How well do first-principles methods describe Hf5Ga3 (P63/mcm)?

Volume: calculated: r²SCAN 19.41 Å³/atom; optB86b-vdW 19.28 Å³/atom; PET-MAD-S 1.6 (machine-learned potential) 19.55 Å³/atom; SevenNet-0 (machine-learned potential) 19.84 Å³/atom; r²SCAN+rVV10 19.29 Å³/atom; PBEsol 18.99 Å³/atom; PBE 19.79 Å³/atom; PET-OMAD-S (machine-learned potential) 19.1 Å³/atom | measured: 19.48 Å³/atom (diffraction)
Lattice constant c: calculated: PBEsol 5.631 Å; r²SCAN 5.674 Å; PBE 5.711 Å | measured: 5.686 Å (Si3Mn5 type); 5.678 Å (powder X-ray diffraction); 5.677 Å (diffraction)
Lattice constant a: calculated: r²SCAN 7.943 Å; PBE 8.023 Å; PBEsol 7.939 Å | measured: 7.962 Å (diffraction)
Formation energy: calculated: r²SCAN+rVV10 -0.526 eV/atom; PET-OMAD-S (machine-learned potential) -0.475 eV/atom; PBEsol -0.48 eV/atom; r²SCAN -0.513 eV/atom; PBE -0.438 eV/atom | measured: -363.2 kJ/mol, or -0.4705 eV/atom (formation enthalpy, 298 K, direct synthesis calorimetry); -360 kJ/mol, or -0.47 eV per atom (formation enthalpy, give or take 0.022, by direct synthesis calorimetry)